Computed values

Calculations on LaY2LuO6 (P3m1) with PBEsol yield a ΔHf of -3.52 eV/atom.
With r2SCAN, we obtain for trigonal Cd₃Zn₃S₄Se₂ (P3m1) an orientationally averaged effective hole mass (harmonic average) of 0.406 m₀.
With PBEsol, we obtain for cubic TaMnFeSn (F-43m) (remark: without LO-TO splitting) a top zone-centre optical mode of 287 cm⁻¹.
Calculations on MAX-phase V₂GaC (under uniaxial strain of +1.2% in the [11-20] direction) with HSE06 yield a D(E) averaged from about 0.2 eV below to about 0.2 eV above EF of 0.418 states/eV per atom, an energy difference ΔE with respect to the unstrained lattice of 1.745 meV per atom and a uniaxial stress (+ tensile, − compressive) of 3.917 GPa.
With PBEsol, we obtain for rhombohedral LiNbS₃ (R3c) a ΔHf of -0.97 eV/atom.
With PET-OMAD-S (machine-learned potential), we obtain for Ca3Cu2 (Immm) a ΔHf of -0.05 eV/atom.
With SOGGA, we obtain for trigonal NbWSSe₃ (P3m1) (remark: doubtful: it includes the strain energy of another functional's geometry) a ΔHf of -0.79 eV/atom.
Calculations on tetragonal B₅N₂P₂As (I-4m2) (under uniaxial strain of -1% in the [001] direction) with r2SCAN yield a calculated minimum vertical band gap of 0.449 eV.
With PBEsol, we obtain for hexagonal La₂Ni₂SiP (P-6m2) a V/N of 19.2 Å3/atom.
With r2SCAN, we obtain for orthorhombic Al₄GaAs₅ (Imm2) a softest optical mode frequency at q = 0 (negative if unstable) of 72.97 cm⁻¹.
Calculations on BeCd2Se3 (Cc) with PET-OMat-S (machine-learned potential) yield a softest optical mode frequency at q = 0 (negative if unstable) of 42.09 cm⁻¹.
Calculations on Cs4AuCuAs2 (C2/m) (+1.5% uniaxial strain along [100], other dimensions held) with PBEsol (remark: doubtful) yield a static relative permittivity of 14.3.
With r2SCAN, we obtain for Tl2ZrCl4IBr (Cm) (remark: without LO-TO splitting) a top zone-centre optical mode of 307 cm⁻¹.
With MACE-MPA-0 (machine-learned potential), we obtain for cubic Pd₇Ni (Fm-3m) (remark: without LO-TO splitting) a top zone-centre optical mode of 227 cm⁻¹.
With PBEsol, we obtain for cubic MgSnF₆ (magnesium hexafluorostannate) (Fm-3m) (at 4 gigapascals) (remark: without LO-TO splitting) a top zone-centre optical mode of 681 cm⁻¹.
Calculations on hexagonal Cu₃N (copper(I) nitride) (P6₃22) with MACE-MPA-0 (machine-learned potential) yield a V/N of 11.1 Å3/atom. Experiment gives Cu3N (Pm-3m) a volume of 13.87 Å³/atom (diffraction).
With r2SCAN-L, we obtain for cubic NbPtAg₄ (F-43m) a ΔHf of 0.35 eV/atom.
Calculations on hexagonal VTe₂ (vanadium ditelluride) (P6₃mc) with LDA yield a net magnetic moment μ of 0.28 Bohr magnetons per atom.
With LAK, we obtain for Al (Fm-3m) (-3.6% uniaxial strain along [111], other dimensions held) (remark: doubtful: the k-mesh, or the interpolation on it, may be too coarse) an energy difference ΔE with respect to the unstrained lattice of 12.57 meV per atom and a uniaxial stress (+ tensile, − compressive) of -7.904 GPa.
With TASK, we obtain for monoclinic Ag₃Al₂GaO₆ (C2/m) an electron band mass of 0.51 m₀.
Calculations on monoclinic LaY₂Cu₃O₆ (C2/m) with LDA+U yield a calculated band-gap energy of 3.00 eV.
With HISS, we obtain for CaO (P63/mmc) (+1.5% biaxial strain in the (0001) plane, other dimensions held) a calculated band-gap energy of 5.54 eV. Experiment gives unstrained CaO (NaCl type, Fm-3m) a band gap of 7.0 eV (approximate value).
With r2SCAN, we obtain for tetragonal Zr₂TiCu (P4/mmm) (+1% biaxial strain parallel to (100)) a cell length c of 7.883 Å, a mass per unit volume of 6.440 g/cm^3, a mean nearest-neighbour (NN) spacing of 2.907 Å, a shortest Cu–neighbor distance in the first coordination shell of 2.865 Å, a maximum distance from Cu to its first-shell neighbors of 3.129 Å and a lattice strain Δd/d0 of the (100) planes of -0.827 %.
With PBEsol, we obtain for TlVF6 (R-3m) a V/N of 15.5 Å3/atom.
With MS-B86bl, we obtain for rhombohedral BiFeO3 (R3c) (+2% biaxial strain in the (10-10) plane, other dimensions held) a net magnetic moment μ of 0.00 Bohr magnetons per atom. Experiment gives BiFeO3 (perovskite) a saturation moment per atom of 0.01 μB (in a saturating field, 5 K, weak ferromagnetism of canted antiferromagnet, epitaxial film, SQUID magnetometry).
Calculations on tetragonal NiCu₂In (P4/mmm) with r2SCAN yield an in-plane ρλ product of 7.663 10⁻¹⁶ Ω m² and a c-axis resistivity–mean free path product of 8.677 10⁻¹⁶ Ω m².
With rev-vdW-DF2, we obtain for orthorhombic AgAlTe₂ (silver aluminum telluride) (Pmn2₁) a calculated band-gap energy of 0.00 eV. Experiment gives AgAlTe2 (I-42d) a band gap of 2.35 eV.
Calculations on tetragonal BeCd₃S₄ (I-42m) (fixed BeCd₃Se₄ cell) with GW (G0W0 from HSE06) yield a calculated minimum vertical band gap of 2.628 eV.
Calculations on tetragonal Cs₂SrMgI₂Br₄ (I4/mmm) with r2SCAN+SOC yield a calculated minimum vertical band gap of 4.238 eV.
Calculations on Nb5Al (Cmmm) with PET-OMat-S (machine-learned potential) yield a softest optical mode frequency at q = 0 (negative if unstable) of 107.5 cm⁻¹.
Calculations on trigonal LuF₃ (lutetium fluoride) (P-3m1) with PBEsol yield a calculated band-gap energy of 6.63 eV.
With r2SCAN, we obtain for monoclinic BaSrBi₂S₅ (Cm) a mass per unit volume of 5.018 g/cm^3, a mean nearest-neighbour (NN) spacing of 2.816 Å, an a of 14.46 Å, a lattice parameter b of 5.316 Å, a cell length c of 8.481 Å and a conventional-cell β of 125.4 degrees.